Computed values

Ti3BN (Cmcm) was studied in r2SCAN (remark: the magnetic order is undecided), where its maximum local moment m_max equals 0.11 μ_B, its magnetisation μ0M equals 0.09 T, its abs(P(EF)) equals 4 % and its ferromagnetic stabilization energy relative to the lowest competing magnetic order equals 1 meV per magnetic atom.
MnNb2O6 (Pbcn) was studied in r2SCAN+U, where its maximum local moment m_max equals 4.21 μ_B, its magnetisation μ0M equals 0.00 T and its ferromagnetic stabilization energy relative to the lowest competing magnetic order equals -1 meV per magnetic atom.
Within r2SCAN, GdTaON2 (Pna2_1) is found to have a maximum local moment m_max of 6.87 μ_B, a magnetisation μ0M of 0.00 T and a ferromagnetic stabilization energy relative to the lowest competing magnetic order of -2 meV per magnetic atom.
Ba2NbO4 (I4/mmm) was studied in r2SCAN, where its maximum local moment m_max equals 0.26 μ_B, its magnetisation μ0M equals 0.00 T, its abs(P(EF)) equals 0.00 % and its ferromagnetic stabilization energy relative to the lowest competing magnetic order equals -10 meV per magnetic atom.
Within r2SCAN, CuGe2O5 (Pmma) is found to have a maximum local moment m_max of 0.70 μ_B, a magnetisation μ0M of 0.00 T and a ferromagnetic stabilization energy relative to the lowest competing magnetic order of -31 meV per magnetic atom.
Within r2SCAN+rVV10, Ba3Mo4O12 (Im-3m) is found to have a maximum local moment m_max of 0.79 μ_B, a magnetisation μ0M of 0.00 T, an abs(P(EF)) of 32 % and a ferromagnetic stabilization energy relative to the lowest competing magnetic order of 23 meV per magnetic atom.
NiO2 (Pnnm) was studied in r2SCAN+U+rVV10, where its maximum local moment m_max equals 0.77 μ_B, its magnetisation μ0M equals 0.00 T, its abs(P(EF)) equals 100 % and its ferromagnetic stabilization energy relative to the lowest competing magnetic order equals 50 meV per magnetic atom.
La3RuN4S (Pnma) was studied in r2SCAN, where its maximum local moment m_max equals 0.37 μ_B, its magnetisation μ0M equals 0.00 T and its ferromagnetic stabilization energy relative to the lowest competing magnetic order equals -6 meV per magnetic atom.
Ti2Nb3W5Si8N22 (P-6m2) was studied in r2SCAN (remark: the magnetic order is undecided), where its maximum local moment m_max equals 0.34 μ_B, its magnetisation μ0M equals 0.00 T, its abs(P(EF)) equals 0.00 % and its ferromagnetic stabilization energy relative to the lowest competing magnetic order equals -1 meV per magnetic atom.
In the lab, Ba2MnWO6 (Fm-3m) shows an ordered moment of 4.5 μB (cubic double perovskite, for Mn, 2 K, neutron powder diffraction). double perovskite barium manganese tungstate was studied in r2SCAN+U, where its maximum local moment m_max equals 4.24 μ_B, its magnetisation μ0M equals 0.00 T and its ferromagnetic stabilization energy relative to the lowest competing magnetic order equals -8 meV per magnetic atom.
Within r2SCAN, CaBiF6 (R-3) (remark: the magnetic order is undecided) is found to have a maximum local moment m_max of 0.15 μ_B and a magnetisation μ0M of 0.08 T.
RuIr3O8 (Immm) was studied in r2SCAN, where its maximum local moment m_max equals 0.49 μ_B, its magnetisation μ0M equals 0.05 T, its abs(P(EF)) equals 9 % and its ferromagnetic stabilization energy relative to the lowest competing magnetic order equals 9 meV per magnetic atom.
Fe2CoAl (Immm) was studied in r2SCAN, where its maximum local moment m_max equals 2.71 μ_B, its magnetisation μ0M equals 1.58 T, its abs(P(EF)) equals 40 % and its ferromagnetic stabilization energy relative to the lowest competing magnetic order equals 95 meV per magnetic atom.
Within r2SCAN, FeCoSi2 (R3) is found to have a maximum local moment m_max of 0.63 μ_B, a magnetisation μ0M of 0.27 T, an abs(P(EF)) of 90 % and a ferromagnetic stabilization energy relative to the lowest competing magnetic order of 19 meV per magnetic atom.
V2CoNi4 (C2/m) was studied in r2SCAN (remark: the magnetic order is undecided), where its maximum local moment m_max equals 1.49 μ_B, its magnetisation μ0M equals 0.19 T, its abs(P(EF)) equals 6 % and its ferromagnetic stabilization energy relative to the lowest competing magnetic order equals 1 meV per magnetic atom.
Within r2SCAN, scheelite-type yttrium chromate(V) (remark: the magnetic order is undecided) is found to have a maximum local moment m_max of 0.78 μ_B, a magnetisation μ0M of 0.17 T and a ferromagnetic stabilization energy relative to the lowest competing magnetic order of 1 meV per magnetic atom.